With LAK, we obtain for NbFeSb [No. 216] a volume of 18.0 Å³/atom.
As measured, Ti3O5(OH)2 (C2/m) has a volume of 11.31 Å³/atom (300 K, diffraction). With LAK, we obtain for Ti3O5(OH)2 [No. 12] a volume of 11.7 Å³/atom.
When AlI3 (P21/c) is measured, the volume is 41.17 Å³/atom (diffraction). With BEEF-vdW, we obtain for AlI3 [No. 14] a volume of 49.9 Å³/atom.
Calculations on InAlP2 [No. 122] with vdW-DF3-opt2 yield a volume of 23.0 Å³/atom.
In experiments on Na2Ti2Sb2O (I4/mmm), the volume is 20.40 Å³/atom (diffraction). With r2SCAN+D3, we obtain for Na2Ti2Sb2O [I4/mmm] a volume of 19.9 Å³/atom.
In experiments on AlH3 (Pnnm), the volume is 9.52 Å³/atom (293 K, diffraction). Calculations on AlH3 [R-3c] with SCAN yield a volume of 8.2 Å³/atom.
Calculations on RbC8 [Fddd] with DFT (r2SCAN) yield a volume of 13.3 Å³/atom.
As measured, AlN (P63mc) has a volume of 10.43 Å³/atom (diffraction). With revPBE, we obtain for wurtzite AlN [No. 186] a volume of 10.8 Å³/atom.
When LiF (Fm-3m) is measured, the volume is 8.17 Å³/atom (diffraction). With BEEF-vdW, we obtain for LiF [No. 225] a volume of 8.5 Å³/atom.
Experiment gives K2Mn(SO4)2·2H2O (P-1) a volume of 11.94 Å³/atom (diffraction). Calculations on K2Mn(SO4)2·2H2O [No. 2] with SCAN yield a volume of 11.6 Å³/atom.
When ZrRu (Pm-3m) is measured, the volume is 17.16 Å³/atom (diffraction). Calculations on B2 ZrRu with LAK yield a volume of 18.1 Å³/atom.
Experiment gives PbWO4 (I41/a) a volume of 14.91 Å³/atom (1 K, diffraction). With BLYP, we obtain for scheelite-type PbWO4 [I41/a] a volume of 16.3 Å³/atom.
When Mn2SiO4 (Pnma) is measured, the volume is 11.61 Å³/atom (diffraction). Calculations on Mn2SiO4 olivine with PBE0 yield a volume of 11.6 Å³/atom.
As measured, CuFe2S3 (Pnma) has a volume of 18.68 Å³/atom (diffraction). Calculations on cubanite (CuFe2S3) with vdW-DF-cx yield a volume of 17.2 Å³/atom.
In experiments on Bi6Cu3S10I (Pnma), the volume is 23.98 Å³/atom (296 K, diffraction). With hybrid DFT (HSE06), we obtain for Bi6Cu3S10I [No. 62] a volume of 24.2 Å³/atom.
In experiments on KAg2PS4 (I-42m), the volume is 22.56 Å³/atom (diffraction). With SCAN, we obtain for KAg2PS4 [No. 121] a volume of 22.4 Å³/atom.
With OFR2, we obtain for spinel Sn3N4 a volume of 13.2 Å³/atom.
In experiments on CuRh2S4 (Fd-3m), the volume is 16.76 Å³/atom (diffraction). Calculations on spinel CuRh2S4 with revPBE yield a volume of 17.5 Å³/atom.
When CuGaSe2 (I-42d) is measured, the volume is 21.76 Å³/atom (293 K, diffraction). With vdW-DF2, we obtain for chalcopyrite CuGaSe2 a volume of 25.1 Å³/atom.
As measured, AsI3 (R-3) has a volume of 40.19 Å³/atom (diffraction). With DFT (r2SCAN), we obtain for AsI3 [No. 148] a volume of 42.7 Å³/atom.
Experimentally, PbS (Fm-3m) has a volume of 26.15 Å³/atom (diffraction). Calculations on galena (PbS) with MACE-MPA-0 (a learned potential that was trained on PBE), at its own relaxed structure and not DFT's yield a volume of 27.3 Å³/atom.
In experiments on Ba2SmInTe5 (Cmc21), the volume is 35.76 Å³/atom (153 K, diffraction). Calculations on Ba2SmInTe5 [No. 36] with DFT (PBEsol) yield a volume of 35.3 Å³/atom.
In experiments on Ti (P63/mmc), the volume is 17.66 Å³/atom (diffraction). Calculations on hcp Ti with optB86b-vdW yield a volume of 16.9 Å³/atom.
In the lab, KCu3S2 (C2/m) shows a volume of 18.23 Å³/atom (diffraction). Calculations on KCu3S2 [No. 12] with optB88-vdW yield a volume of 18.1 Å³/atom.